DFT results

PBE+D3(BJ) run on MoReS4 (space group Pm), +3% biaxial strain in the (001) plane finished: theoretical band gap = 0.00 eV
MACE-MPA-0 (machine-learned potential) run on wurtzite ZnS (space group P63mc), started as wurtzite finished: energy per atom referenced to form 1 in space group P63mc = 5.04 meV per atom
MACE-MPA-0+D3(BJ) (machine-learned potential) run on ordered MoSe1.5Te0.5 (space group P3m1), -1% [11-20] uniaxial strain (remark: without LO-TO splitting) finished: highest phonon wavenumber at q = 0 (without LO–TO splitting) = 331 cm^-1
rSCAN run on ScRe2SiC (space group Cmcm) finished: atomic volume = 14.9 Å3/atom
SevenNet-l3i5 (machine-learned potential) run on ordered Hf0.5Zr0.5Se2 (space group P2_1/m), -2% [100] uniaxial strain finished: energy difference ΔE with respect to the unstrained lattice = 1.794 meV per atom, uniaxial tensile stress (negative in compression) = -1.215 GPa
PBEsol run on YScAlN3 (space group P3m1) finished: C33 = 428.9 GPa, C44 = 124.9 GPa, isotropic Poisson ratio (VRH) = 0.248, speed of sound (longitudinal, polycrystalline) = 8.569 km s⁻¹, transverse wave speed c_T in a polycrystalline solid = 4.959 km s⁻¹, Debye temperature Θ_D from the average sound velocity = 731.4 K
MACE-MPA-0+D3(BJ) (machine-learned potential) run on ScInGa2O6 (space group P-3m1) finished: bulk modulus B = 173 GPa
SCAN run on buetschliite (K2CaC2O6), (0001)-plane biaxial strain: -1.5% finished: energy difference ΔE with respect to the unstrained lattice = 2.940 meV per atom, average in-plane normal stress (+ tensile, − compressive) = -2.159 GPa
PBE run on B2 RuSi, (001)-plane biaxial strain: +1% finished: energy difference ΔE with respect to the unstrained lattice = 4.100 meV per atom, average in-plane normal stress (+ tensile, − compressive) = 5.207 GPa
r2SCAN run on antiperovskite Sc3BPb finished: atomic volume = 20.4 Å3/atom [observed: volume 19.75 Å³/atom (diffraction)]
revPBE run on ZrC (space group F-43m), in the unit cell of SnC finished: theoretical minimum vertical band gap = 0.570 eV
LDA run on wurtzite MgS finished: m_e* = 0.24 mₑ